We ran DFT-HSE06 on CaAgSb [No. 62] (biaxially strained by +1% in the (001) plane) and found that its V/N is 25.5 Å³ per atom. Experiment gives unstrained CaAgSb (Pnma) a volume of 24.75 Å³/atom (diffraction).
We ran GFN1-xTB (tight binding) on W4TeS7 [No. 160] (remark: doubtful: it relaxed to a cell whose proportions differ from the given one's by over 8%) and found that its V/N is 17.5 Å³ per atom.